DFT results

rSCAN run on SnS (P21/m), -1% biaxial strain in the (001) plane finished: computed smallest direct gap = 1.053 eV [observed: unstrained SnS (orthorhombic puckered-layer (Pmcn), Pnma): smallest direct gap 1.28 eV (300 K, polarized reflection/transmission)]
r2SCAN+rVV10 run on CrS2 (R3m) finished: volume = 16.2 Å³/atom
hybrid DFT (HSE06) run on K2NaAg3C6 (C2/m) finished: mean distance from the Na site to its 8 nearest neighbours = 2.917 Å
rev-vdW-DF2 run on HfTi2N3 (P21/m) finished: density of states within about 0.4 eV of the Fermi level = 0.387 states/eV per atom
evGW0@r2SCAN run on HgSiCl6 (R-3, #148) finished: computed smallest direct gap = 3.812 eV
BLYP run on Ru5Al4 (I4/mmm, #139) (remark: doubtful) finished: density of states within about 0.2 eV of the Fermi level = 0.731 states/eV per atom
DFT-PBEsol run on Cu3BeTe4 (P-43m, #215) finished: formation energy = -0.06 eV/atom
hybrid DFT (HSE06) run on Ga5OsU (P4/mmm, #123), +3% isotropic strain within the (100) plane finished: density of states within about 0.4 eV of the Fermi level = 0.306 states/eV per atom, largest spin moment on one atom = 2.260 μB